Calculated properties

At the HSE06 level, Sc₁₆PoTe₈S₁₅ (space group Cmm2) shows a calculated energy gap of 1.6 eV.
According to r²SCAN, CaZr4O9 (space group C2/m) has an incompressibility of 154 GPa.
At the r2SCAN+rVV10 level, a (10-1)-oriented diarsenic pentoxide surface (space group C2/c) shows a surface energy per unit area of 1.1 J/m^2.
According to r²SCAN, the (101) facet of magnesium beryllium selenide MgBeSe₂ (space group I-42d) has a surface energy per unit area of 0.7 J/m^2.
According to r²SCAN, intermetallic TiNbMo (space group P3m1) has a formation energy per atom of -0.1 eV/atom.
According to r²SCAN, KZr30Ge6Si2N10Te4 (space group P2/m) has a net magnetic moment μ of 0.0 μB per atom.
According to r²SCAN, intermetallic Ba₆Mg₁₉Al₄ (space group F-43m) has a volume per atom of 29 A^3/atom.
According to r²SCAN, GdZr6NbO16 (space group P1) (remark: the magnetic order is undecided) has a largest atomic magnetic moment of 6.85 μB, a Js of 0.28 T and an energy gain of the FM state over the most stable alternative spin configuration of 0.0 meV per magnetic atom.
According to r2SCANh, the lithium nickel oxide Li₂Ni₅O₆ (space group P-3m1) has a formation energy per atom of -1.6 eV/atom.
As measured, AgTcO4 (I41/a) has a volume of 13.84 Å³/atom (100 K, diffraction). At the r²SCAN level, scheelite-type silver pertechnetate shows a volume per atom of 14 A^3/atom.
At the r²SCAN level, the cesium lead titanium oxide Cs₂PbTiO₄ (space group R-3m) shows an optical dielectric constant calculated with r2SCAN of 3.31.
At the r²SCAN level, the (043) facet of thallium magnesium cadmium telluride Tl₂Mg₁₁Cd₄Te₁₆ (space group Cm) shows a surface energy per unit area of 0.3 J/m^2.
At the a fit to the RPA's screening (on r2SCAN's bands) level, silicon ditelluride (space group P2₁/c) shows a reciprocal screening length of 1.12 Å⁻¹.
According to r2SCAN+rVV10, Ti₂Hf₄CsSi₁₀Te₂ (space group P-4m2) has a shear modulus of 71 GPa and a tensile modulus of 171 GPa.
At the r²SCAN level, SnZnMgGeN₄ (space group Pc) shows a calculated energy gap of 1.8 eV.
At the r²SCAN level, the (010) surface of Ag3PbZn2O6 (space group C2/m) shows an electron work function of 5.9 eV.
At the r2SCAN+rVV10 level, the cesium magnesium beryllium arsenide Cs₂MgBeAs₂ (space group Ibam) shows a volume per atom of 27 A^3/atom.
According to r²SCAN, the scandium magnesium germanide ScMgGe₂ (space group Cmcm) has a formation energy per atom of -0.4 eV/atom.
At the r²SCAN level, the scandium hafnium zirconium nitride ScHfZr₂N₄ (space group R-3m) shows a volume per atom of 12 A^3/atom.
According to r2SCAN+rVV10, the hafnium tungsten chloride HfW₃Cl₁₀ (space group C2/m) has a formation energy per atom of -1.4 eV/atom.
At the r2SCAN+D4 level, the scandium tantalum sulfide Sc₃Ta₂S₁₀ (space group P-1) (NSP calculation) shows a ρ of 4.20 g/cm^3.
At the r²SCAN level, the manganese scandium nitride Mn₄ScN₅ (space group I4/m) shows a largest atomic magnetic moment of 3.34 μB, a Js of 0.00 T, a spin polarization ratio at the Fermi energy (absolute value) of 0.00 % and an energy gain of the FM state over the most stable alternative spin configuration of -60 meV per magnetic atom.
According to r2SCAN+rVV10, the rhenium telluride ReTe₃ (space group I4mm) has a volume per atom of 32 A^3/atom.
According to r2SCAN+rVV10, the barium silver titanium sulfide BaAg₂TiS₄ (space group I222) has a calculated min. direct gap of 0.51 eV.